Calculated properties

Formula, Space group, System, measured, Functional, Remark, Result
AlBP2, P-4m2, -, -, PBE+rVV10L, -, calculated band gap 0.63 eV
BaPtSi3, I4mm, -, "a = 4.408, c = 10.017 Å (single crystal, single-crystal X-ray diffraction)", r2SCAN, -, lattice constant a 4.429 Å; lattice constant c 10.06 Å
Ga2AlP2Sb, Imm2, biaxial ε∥ = -2.25% on (001) ≡ {001}_tet, -, PBEsol, -, calculated widest gap near the Fermi level 0.742 eV; calculated gap between filled and empty levels 0.742 eV
SnPb5Cd2Se2Te6, Fmmm, -, -, PBEsol, -, density 7.946 g/cm³; mean distance to the nearest neighbour 3.050 Å; lattice constant a 8.801 Å; lattice constant b 12.52 Å; lattice constant c 17.48 Å; mean distance from Pb to its 6 nearest neighbours 3.131 Å
MgV2O6, C2/m, "neutral missing oxygen atom (5-fold site), 27-atom host supercell", -, PBEsol, -, calculated widest gap near the Fermi level 1.584 eV; calculated gap between filled and empty levels 0.140 eV
BiSb3Se2Te4, -, 2D form, -, PBE, -, electron affinity 4.52 eV
Ga2AlN2As, P3m1, -, -, LDA, -, density of states within about 0.4 eV of the Fermi level 0.174 states/eV per atom
HfMoO5, Cm, -, -, r2SCAN, -, formation energy -2.75 eV/atom
Pb5S4Se, R-3m, -, -, PBE, -, lattice constant a 4.274 Å; lattice constant c 52.35 Å; density 7.478 g/cm³; mean distance to the nearest neighbour 3.014 Å; shortest distance between two atoms 3.005 Å
LuAu3Al7, R-3c, -, -, PBE, -, density of states within about 0.4 eV of the Fermi level 0.194 states/eV per atom
MgZnO2, P4/mmm, "(110) surface, 6.4 Å film", -, PBE+D4, doubtful: it includes the strain energy of another functional's geometry, surface energy 0.97 J/m2
ZrCu2Cd(110), Fm-3m, 4.5 Å thick, -, PW91, -, density of states within about 0.2 eV of the Fermi level 0.845 states/eV per atom
B2 RuZr(110), Pm-3m, 13.7 Å thick, -, PBEsol, -, work function 4.24 eV
TiPBr, P3m1, "2D form, 1L", -, rVV10, -, calculated band gap 1.34 eV
fcc Cu, -, -, volume 11.81 Å³/atom (diffraction), PBEsol, -, volume 11.3 Å³/atom
ordered Sn0.25Si0.75, R-3m, "neutral missing silicon atom (next to 4 Si), 32-atom supercell, Sn-rich conditions", -, WC, doubtful: it includes the strain energy of another functional's geometry, formation energy 3.16 eV